DFT results

Within sX-LDA, YMoN3 (Cmcm) is found to have a calculated energy band gap of 1.18 eV.
Cd1 In1 S1 Sb1 (No. 8) was studied in r2SCAN, where its calculated energy band gap equals 0.00 eV.
Within PBEsol, Br2 Cl4 Cs2 Po1 (No. 139) is found to have a calculated energy band gap of 2.76 eV.
Within WC, Ir1 Ru1 Si2 Zr1 (No. 119) is found to have a calculated energy band gap of 0.00 eV.
Cd1 Cl4 Cu2 (No. 111) was studied in HSE06, where its calculated energy band gap equals 2.46 eV.
Within PBE0-1/3, Lu2Si2O7 (C2/m) (at 16 GPa) is found to have a calculated energy band gap of 8.30 eV. In experiments on Lu2Si2O7 (C2/m) at ambient pressure, the optical gap is 7.15 eV (10 K, exciton peak in synchrotron VUV luminescence excitation).
Fe4 Ga4 Ge1 Si1 (No. 12) was studied in HSE06 (remark: not the ground state), where its calculated energy band gap equals 0.00 eV.
Within SCAN, Al1 Ga1 In2 Sb4 (No. 160) is found to have a calculated energy band gap of 0.00 eV.
Within DD-r²SCANH, rhombohedral Al4C3 (R-3m) (-4.5% uniaxial strain along [1-100]) is found to have a calculated energy band gap of 1.75 eV. As measured, unstrained Al4C3 (R-3m) has a band gap of 3.0 eV (approximate value).
Within TASK, wurtzite magnesium telluride (No. 186) is found to have a calculated energy band gap of 4.87 eV. Experiment gives it a band gap of 3.49 eV (β, wurtzite, direct).
monoclinic wolframite scandium niobate was studied in PBEsol, where its calculated energy band gap equals 3.54 eV. Experimentally, ScNbO4 (P2/c) has a band gap of 4.8 eV (monoclinic wolframite-type, powder, UV-vis diffuse reflectance).
Within HSE06, La3 Sb4 Sc4 Y1 (No. 107) (+3.6% shear strain between [001] and [100]) is found to have a calculated energy band gap of 0.00 eV.
Hg2 Se3 Zn1 (No. 8) was studied in TASK, where its calculated energy band gap equals 0.36 eV.
Within TASK, cubic strontium chloride is found to have a calculated energy band gap of 7.84 eV. Experimentally, it has a band gap of 7.5 eV.
Within HISS+SOC, Cd1 Cu2 Ge1 S2 Se2 (No. 5) is found to have a calculated energy band gap of 1.82 eV.
Within BLYP, Ca1 O4 Zn3 (No. 115) is found to have a calculated energy band gap of 1.37 eV.